First-principles data

- Cu₂GaAlTe₄ (copper gallium aluminum telluride) [I4̄, No. 82]: HSE06+D3 calculated smallest direct gap 1.89 eV, mass density 5.80 g/cc, E_hull (compound itself excluded from the hull) 0 meV atom⁻¹; vs experiment: Cu2GaAlTe4 (alloy, I-42d): band gap = 1.42 eV (nanostructure)
- Ag1 Ge1 Nd3 Se7 [P6₃, No. 173]: r²SCAN mass density 6.36 g/cc, E_hull (compound itself excluded from the hull) -33 meV atom⁻¹
- Al2 C1 S1 [P3̄m1, No. 164], temperature: 300: Boltzmann equation in r²SCAN+rVV10 direction-averaged lattice contribution to the thermal conductivity at 300 K from Boltzmann transport theory at the r2SCAN level 73.96 W m-1 K-1, minimum principal component of κ_ph(300 K) from the BTE at the r²SCAN level 3.80 W m-1 K-1, ratio of largest to smallest principal lattice thermal conductivity at 300 K from the phonon Boltzmann equation at the r²SCAN level 28.70, r2SCAN BTE mode-averaged phonon linewidth normalized by frequency at 300 K 0.49 %, fractional contribution of intermode tunnelling to κ_ph at T = 300 K from the phonon Boltzmann equation in r2SCAN 0.11 %
- Ruddlesden-Popper BaLa₂Fe₂O₇: r²SCAN E_f -2.83 eV per atom
- SbSe2 [Cmc21]: r²SCAN+rVV10 B_0 26 GPa
- ZnAlON [P3m1], temperature: 300: HSE06 lattice thermal conductivity along the most conductive direction at 300 K from the Boltzmann transport equation with HSE06 65.98 W m-1 K-1, Tr(κ_L)/3 of the isotope-pure crystal at 300 K from the phonon Boltzmann equation with HSE06 64.92 W m-1 K-1, Γ_4ph/Γ_total of heat-carrying modes (300 K, BTE, HSE06) 5.4 %, phonon mean-free-path at a normalised accumulated thermal conductivity of 0.5 at 300 K (Peierls–Boltzmann equation, HSE06) 181.8 nm, a-axis lattice thermal conductivity at 300 K (BTE, HSE06) 65.98 W m-1 K-1, κ_lat along the b axis at 300 K from the phonon Boltzmann equation in HSE06 65.98 W m-1 K-1
- B3 O6 Sc1 [C2, No. 5]: r²SCANh net magnetic moment μ 0.00 μ_B/atom
- Na₅CuI₄ (sodium copper iodide) [I4/mmm, No. 139], temperature: 300, bands: hse06, carriers: holes, doping: 19: strained cells' stresses (r²SCAN+rVV10) P-wave modulus (AMSET input) 31 GPa
- AuSb (gold antimonide) [Fm3̄m, No. 225], (110) slab: r²SCAN+rVV10 WF 4.69 eV
- BaCdS₂ (barium cadmium sulfide) [Pnma, No. 62]: r²SCAN CB to CB+1 separation ΔE at the CBM k-point 0.40 eV, smallest energy separation to the next band among states near the valence band maximum 0.00 eV, minimum eigenvalue of the hole effective-mass tensor 0.41 m₀, highest hole effective mass in any crystal direction 17.87 m₀, splitting between the spin-up and spin-down valence band maxima 0.00 eV, energy separation to the next band at the valence band maximum 0.04 eV
- Mn₆AlGe (manganese aluminum germanide) [P4/mmm, No. 123]: r²SCAN+DMFT at 600 K with a fixed double counting DMFT-calculated visible light transmission (VLT) through a 10 nm metal layer 23 %, calculated paramagnetic-state gap in the dynamical mean-field theory calculation of optical properties 0.0 eV, DMFT optical spectral weight below 0.5 eV relative to band theory 47 %, DMFT absorption coefficient at 5000 nm 22.6 per μm, R(5000 nm) from DMFT 80 %, DMFT solar absorptance of a flat surface 39.9 %
- Pd₈Sn₂Ge (palladium tin germanide) [P4/mmm, No. 123], (112) slab: r²SCAN surface energy 1.39 J/m^2